DFT results

compound, symmetry, system, method, remark, result, expt.
BiScSeTe2, -, "neutral Bi monovacancy (VBi) in a sheet, 20-atom supercell, elemental reference states", revTPSS, doubtful: it includes the strain energy of another functional's geometry, energy of formation 1.56 eV, -
Al2GaAs3, I-4m2, "(100)-oriented surface, 10.0 Å thin film", TPSS, -, electron affinity (EA) 4.45 eV, -
ordered Ge0.5Si0.5O2, P2_1, "(001)-oriented surface, 7.0 Å thin film", SevenNet-l3i5 (machine-learned potential), -, γ_surf 1.43 J/m², -
SnO2, Cmmm, "P substituting for O (site 2 of 2), under -2.4% of biaxial strain in the (110) plane, 25% P", DFT-PBEsol, -, computed gap between the highest occupied and lowest unoccupied levels 0.000 eV, -
CoWP, Pnma, "(010)-oriented surface, 7.5 Å thin film", DFT-PBE, -, DOS near EF (about ±0.2 eV) 0.977 states/eV per atom, -
3R-WS2, R3m, "2D sheet, 2-layer", DFT (LDA), doubtful, E_vac − E_VBM 5.51 eV, "WS2 (R3m): ionisation energy = 5.74 eV (film, 1 layer)"
Na5Li3F8, I4/mmm, -, DFT-PBE, -, me* 0.63 m0, -
TlInSe2, I4/mcm, "(101)-oriented surface, 7.6 Å thin film", DFT-PBEsol, doubtful: it includes the strain energy of another functional's geometry, γ_surf 0.49 J/m², -
Sn3S2Se4, Cm, "2D sheet, thickness 1 layer", HSE06@PBE, doubtful, electron affinity (EA) 4.94 eV, -
Ti4CN3, R-3m, "O dopant on a N site (ON) (site 2 of 2), with 16.7% oxygen", DFT (r2SCAN), -, DOS near EF (about ±0.4 eV) 0.419 states/eV per atom, -
CdIn2O4, I4_1/amd, "P dopant on an O site (PO), site fraction 1/16", PBE+D3(BJ), doubtful: it includes the strain energy of another functional's geometry, ΔE_sub 5.01 eV, -
rocksalt SnAs, Fm-3m, "(110)-oriented surface, 10.1 Å thin film", DFT-PBEsol, -, ⟨dNN⟩ 2.786 Å; slab thickness between the outermost nuclei 8.116 Å; shortest interatomic distance 2.762 Å, -
TlGaSeTe, R3m, "2D sheet, thickness 1 layer", DFT (LDA), doubtful, E_vac − E_VBM 5.02 eV, -
BaSrTi2O6, Fm-3m, -, DFT (LDA), -, me* 0.53 m0, -
ordered SnS0.5Te0.5, Cm, "(010)-oriented surface, 8.5 Å thin film", HSE06@PBE, -, computed energy band gap 1.09 eV, -
PbO, Pmn2_1, -, vdW-DF2, -, average volume per atom 22.1 Å3/atom, "PbO (P4/nmm): volume = 19.63 Å³/atom (78 K, diffraction)"